First-principles data

According to vdW-DF2, cubic NbC has a longitudinal speed of sound of 8.22 km/s, a transverse speed of sound of 4.91 km/s and a Debye temperature of 706 K. Measurements on it find a Debye temperature of 790 K (calorimetric, T³ term of the low-temperature heat capacity). At the revPBE+D3 level, rock salt NaH shows a computed band gap of 4.09 eV. At the AM05 level, polydymite (Ni3S4) shows a spin moment of Ni of 0.00 μB. At the r2SCAN level, EuGa2Se4 (Fddd) shows a volume of 26.5 Å³ per atom. In the lab, it shows a volume of 26.18 Å³/atom (diffraction). At the r²SCAN+rVV10, corrected for spin-orbit coupling level, tetragonal PbTiO3 shows a formation energy of -2.54 eV per atom. Experiment gives PbTiO3 (P4mm) a formation enthalpy of -1145.2 kJ/mol (tetragonal, 298 K). According to vdW-DF2, Ga4SnSe7 (Pc) has a formation energy of -0.56 eV per atom. At the AM05 level, Th3Si2 (P4/mbm) shows a formation energy of -0.71 eV per atom. As measured, it has a formation enthalpy of -279.6 kJ/mol (298 K). According to vdW-DF-cx, almandine garnet Fe3Al2Si3O12 has a volume of 9.6 Å³ per atom. In experiments on it, the volume is 9.57 Å³/atom (293 K, diffraction). According to BLYP, β-GeS2 (remark: it relaxed far from the starting structure) has a volume of 60.7 Å³ per atom. Experimentally, GeS2 (P21/c) has a volume of 25.78 Å³/atom (diffraction). At the r²SCAN0 level, Cs4Ge(P2Se6)2 (Pca21) (lattice parameters and atomic positions from r2SCAN+rVV10) shows a computed band gap of 2.98 eV. Experimentally, Cs4Ge(P2Se6)2 (orthorhombic) has a band gap of 2.0 eV. At the revPBE+D3 level, CsLu7S11 (Cmce) shows a lattice constant a of 15.051 Å, a lattice constant b of 13.240 Å and a lattice constant c of 18.603 Å. As measured, CsLu7S11 (Cmce) has a = 15.228, b = 13.357, c = 18.777 Å (293 K, diffraction, on the paper's own axes). At the B3LYP level, La4InSbS9 (P41212) (structure relaxed at the r²SCAN level) shows a computed least direct gap of 3.62 eV. As measured, La4InSbS9 (P41212) has an optical gap of 2.07 eV. At the r²SCAN-L level, rock salt AgBr shows a volume of 24.6 Å³ per atom. Measurements on it find a volume of 24.07 Å³/atom (diffraction). According to PBEsol, LaRh (Cmcm) has a lattice constant a of 3.926 Å, a lattice constant b of 11.207 Å and a lattice constant c of 4.111 Å. At the QSGW level, defect chalcopyrite HgIn2Se4 (lattice parameters and atomic positions from r2SCAN+rVV10) shows a computed band gap of 1.97 eV. In the lab, it shows a band gap of 1.45 eV. At the LAK level, zircon-type TmPO4 shows an isotropic shear modulus of 73.7 GPa, an isotropic Young's modulus of 192 GPa, an isotropic Poisson's ratio of 0.305, an elastic constant C11 of 303 GPa, an elastic constant C12 of 34.9 GPa and an elastic constant C13 of 112 GPa. Measurements on it find a Young's modulus of 162 GPa (polycrystal, 98% dense) and a Poisson's ratio of 0.303 (polycrystal, 98% dense). At the vdW-DF-cx level, h-HoMnO3 shows an elastic constant C33 of 338 GPa, an elastic constant C44 of 93.6 GPa and an elastic constant C66 of 54.6 GPa. At the r2SCAN level, wulfenite (PbMoO4) (I41/a) (lattice parameters and atomic positions from r2SCAN+rVV10) (remark: of the electrons alone, at long wavelengths) shows a refractive index of 2.24 and a birefringence of 0.0939. When it is measured, the refractive index is 2.36 (at 632.8 nm) and the size of the birefringence is 0.121 (wulfenite, at 589 nm, uniaxial negative). At the PBE+U level, scheelite-type BaWO4 (I41/a) (remark: the highest polar mode's) shows a TO phonon at Γ of 779 cm⁻¹. According to r²SCAN+U with independent particles and G0W0's gap, CoTiO3 (R-3) (on the r2SCAN+U structure) has an electronic permittivity of 5.96. Experiment gives it an electronic permittivity of 5.18 (ilmenite, single crystal, in the basal plane, 300 K, far-infrared reflectivity fit). At the r²SCANh level, tetragonal PbWO4 (remark: of the electrons alone, at long wavelengths) shows a refractive index of 2.09 and a birefringence of 0.0572. When PbWO4 (I41/a) is measured, the refractive index is 2.24 (scheelite, single crystal, at 420 nm, lower of two principal indices) and the size of the birefringence is 0.08 (stolzite, at 589 nm). At the OFR2 level, full-Heusler Co2FeGe shows a volume of 11.4 Å³ per atom. At the CAM-B3LYP level, Ba2GdInTe5 (Cmc21) (on the r2SCAN+rVV10 structure) shows a computed band gap of 3.78 eV. At the vdW-DF2 level, cubic RbBH4 (F-43m) shows a bulk modulus of 15 GPa. When RbBH4 (Fm-3m) is measured, the bulk modulus is 14.5 GPa.